Calculated properties

When YMn2Al3 in Cmmm is calculated with r2SCAN, the V/N is 18 Å³/atom.
We ran r2SCAN+U on ScCrO$_{2}$ in R$\bar{3}$m and found that its V/N is 13 Å³/atom.
We ran r2SCAN on MnPtGe in Pnma and found that its maximum magnetic moment on an individual atom is 4.15 μ_B, its spontaneous magnetization is 0.00 T, its magnitude of the spin polarisation P at the Fermi energy is 0.0 % and its energy advantage of parallel spin alignment over the best alternative arrangement is -50 meV per magnetic atom. Experiment gives MnPtGe (P-62c) a saturation moment per atom of 1.1 μB (powder, 1.8 K, SQUID magnetometry).
When Co$_{2}$O(SO$_{4}$) in I4$_{1}$/amd is calculated with r2SCAN+U+rVV10, the maximum magnetic moment on an individual atom is 2.58 μ_B, the spontaneous magnetization is 0.00 T and the energy advantage of parallel spin alignment over the best alternative arrangement is -21 meV per magnetic atom.
When Cu2HfTe3 in C2/m is calculated with r2SCAN, the crystal density is 7.45 g/cm^3, the energy relative to competing phases is 84 meV/atom, the crystal binding energy relative to isolated atoms is 3.97 eV atom⁻¹ and the electronic DOS g(E$_{F}$) is 0.04 per eV per atom.
We ran HSE06 on rutile-type PdF$_{2}$ and found that its V/N is 14 Å³/atom. As measured, it has a volume of 13.64 Å³/atom (diffraction).
When GdAuSi in P$\bar{6}$m2 is calculated with r2SCAN, the bulk modulus B is 104 GPa.
When Rb$_{4}$ZnCrSe$_{4}$ in Cmme is calculated with PBE, the total magnetic moment per atom is 0.0 μB/atom.